Ca2O6SnTi [Amm2] by PBE → orientationally averaged electronic relative permittivity ε_r,∞ 4.552
Al4As4GaP [R3m], +2% biaxial strain in (0001), no Poisson relaxation by PBE (remark: doubtful) → orientationally averaged electronic relative permittivity ε_r,∞ 10.31, long-wavelength index of refraction (isotropic average) 3.211
rock-salt gallium nitride [Fm-3m] by PBEsol → orientationally averaged electronic relative permittivity ε_r,∞ 8.549, long-wavelength index of refraction (isotropic average) 2.924, birefringence Δn (n_e − n_o) 0.000; vs measured: GaN (P63mc): refractive index 2.33; GaN (wurtzite, P63mc): electronic permittivity 5.35 (high-frequency)
zinc-blende aluminum nitride by PBE+D3(BJ) → orientationally averaged electronic relative permittivity ε_r,∞ 4.582, long-wavelength index of refraction (isotropic average) 2.140, birefringence Δn (n_e − n_o) 0.000; vs measured: electronic permittivity 4.2 (zinc blende); AlN (wurtzite, P63mc): refractive index 2.2 (300 K)
CdTe2Zn [P-4m2], uniaxial [001] strain of -0.8% by PBE (remark: doubtful) → orientationally averaged electronic relative permittivity ε_r,∞ 9.567, long-wavelength index of refraction (isotropic average) 3.093
BN2Sc [P3m1] by PBE → orientationally averaged electronic relative permittivity ε_r,∞ 7.619
Na2NbO6Ta [P4/mmm] by PBEsol → orientationally averaged electronic relative permittivity ε_r,∞ 5.719, long-wavelength index of refraction (isotropic average) 2.392, birefringence Δn (n_e − n_o) -0.006
Cd2ZnS2Se [Imm2], -2.4% biaxial strain in the (010) plane, other dimensions held by PBE (remark: doubtful) → orientationally averaged electronic relative permittivity ε_r,∞ 6.634, long-wavelength index of refraction (isotropic average) 2.576
LiI [P63mc] by PBEsol → orientationally averaged electronic relative permittivity ε_r,∞ 3.194, long-wavelength index of refraction (isotropic average) 1.787, birefringence Δn (n_e − n_o) 0.011; vs measured: LiI (Fm-3m): electronic permittivity 3.8 (tabulated), refractive index 1.955 (at 589 nm, 298 K)
silver chloride (AgCl) [P63mc] by PBEsol (remark: doubtful) → orientationally averaged electronic relative permittivity ε_r,∞ 4.190, long-wavelength index of refraction (isotropic average) 2.047; vs measured: AgCl (Fm-3m): electronic permittivity 3.9; AgCl (halite structure, Fm-3m): refractive index 2.06 (at 589 nm)
GeSi [P-6m2], (0001) biaxial strain, ε = -0.8% by r2SCAN (remark: doubtful) → orientationally averaged electronic relative permittivity ε_r,∞ 12.69
vacancy-ordered double perovskite potassium hexabromoplatinate(IV) by PBE (remark: doubtful) → orientationally averaged electronic relative permittivity ε_r,∞ 3.903